Crystal  Case  Method  Theoretical band gap [eV]  experimental value
MgCd3Zn2S6  (10-10) film, about 12 Å thick ({11-20} on the underlying hexagonal axes), with Te for the outermost S  DFT-HSE06  3.17  -
half-Heusler TaIrGe  -  DFT-HSE06  1.65  band gap = 1.64 eV (cubic half-Heusler (LiAlSi-type), ceramic, 300 K, UV-vis diffuse reflectance)